DFT results

crystal & symmetry & system & functional & remark & result & measured \\
\hline
Ba$_{2}$RuAlO$_{6}$ & Fm$\bar{3}$m & +1.5% shear strain between [110] and [001] & DFT (r2SCAN) & not the ground state & largest spin moment on one atom 1.688 μB; energy relative to the unstrained cell 1.152 meV/atom; shear stress 1.998 GPa & - \\
GaAl5SbAs5 & P3m1 & -4.5% biaxial strain in the (0001) plane & TPSSh & - & calculated band gap 0.50 eV & - \\
CaPbWO$_{6}$ & P312 & - & r2SCAN+rVV10 & - & volume 13.7 Å³/atom & - \\
zinc-blende cobalt mononitride & - & -1.5% uniaxial strain along [110] & DFT-LDA & - & lowest optical phonon at the zone centre (negative if imaginary) 661.8 cm⁻¹ & - \\
CsCl-type TiRu & - & -3% uniaxial strain along [111] & OFR2 & - & density of states within about 0.2 eV of the Fermi level 0.235 states/eV per atom; mean Fermi velocity 7.293 10⁵ m/s; energy relative to the unstrained cell 11.22 meV/atom; uniaxial stress, positive in tension -8.206 GPa & - \\
AlLa & Pm$\bar{3}$m & - & DFT (r2SCAN) & - & bulk modulus 51 GPa & - \\
SrLaZnNbO6 & P1 & - & SevenNet-0 (machine-learned potential) & - & shear modulus (Hill average) 44.94 GPa; Young's modulus (Hill average) 120.8 GPa; Poisson's ratio (Hill average) 0.345; longitudinal speed of sound in a polycrystal 5.616 km/s; transverse speed of sound in a polycrystal 2.734 km/s; elastic Debye temperature 386.2 K & - \\
CaIn2Sn2 & P-3m1 & - & DFT (PBEsol) & - & resistivity at 300 K 41.5 μΩ cm & - \\
lithium gallium diselenide & P$\bar{4}$m2 & - & SevenNet-l3i5 (machine-learned potential) & - & lowest optical phonon at the zone centre (negative if imaginary) 72.65 cm⁻¹ & - \\
calcium molybdenum oxide & Cmcm & - & DD-PBE0 & - & calculated smallest direct gap 6.276 eV & CaMoO4 (tetragonal scheelite, I41/a): band gap 4.5 eV (single crystal, optical absorption) \\
Ba$_{2}$SrMgZn$_{2}$Se$_{6}$ & C2/m & - & WC & - & electron effective mass 0.41 m_e & - \\
CuK4RbSb2 & R-3m & - & hybrid DFT (HSE06) & - & volume 37.1 Å³/atom & - \\
Zr4Al5B3 & P-6m2 & - & PET-OMAD-S (machine-learned potential) & - & volume 14.9 Å³/atom & - \\
Ga5PAsSb3 & R3m & - & DFT (r2SCAN) & - & lowest optical phonon at the zone centre (negative if imaginary) 37.52 cm⁻¹ & - \\
Cs$_{2}$TlCl$_{3}$ & Immm & - & PET-OMAD-S+D3(BJ) (machine-learned potential) & - & lowest optical phonon at the zone centre (negative if imaginary) -46.82 cm⁻¹ & - \\
Cd$_{4}$S$_{2}$SeTe & I$\bar{4}$2m & - & DFT-LDA & - & volume 26.6 Å³/atom & - \\